formula; symmetry; system; lab value; theory; cell volume per atom [Å3/atom]
KWOsO6; P312; -; -; PET-OMat-S (machine-learned potential); 16
Hf3Ti3S2Se10; Cm; -; -; rev-vdW-DF2; 23
Ru₂Si; P-62m, hexagonal; -; -; MACE-MPA-0 (machine-learned potential); 13
UAu4Al; F-43m; -; -; rMS-RPBEl; 19
C₂I₄O₂Pt₂; C2/c, monoclinic; -; -; r2SCAN+D3(BJ); 29
Nb2C; P-3m1; +1.5% biaxial strain in the (10-10) plane; -; TM; 14
V₃PdCu; I4mm, tetragonal; -; -; r2SCAN; 13
Ta₂RhAuCo₂Cd₂; P-4m2, tetragonal; +1% isotropic strain within the (110) plane; -; PBEsol; 15
anatase titanium dioxide; -; -0.5% [100] uniaxial strain; unstrained TiO2 (I41/amd): volume 11.36 Å³/atom (diffraction); GFN1-xTB (tight binding); 10
CrMn₈; I4/mmm, tetragonal; -; -; PET-OMat-S (machine-learned potential); 11
D019 Ti₃Sn; -; +1.5% [0001] uniaxial strain; -; r2SCAN; 18
Y4AsSb3; Cmmm; -; -; MACE-MPA-0 (machine-learned potential); 29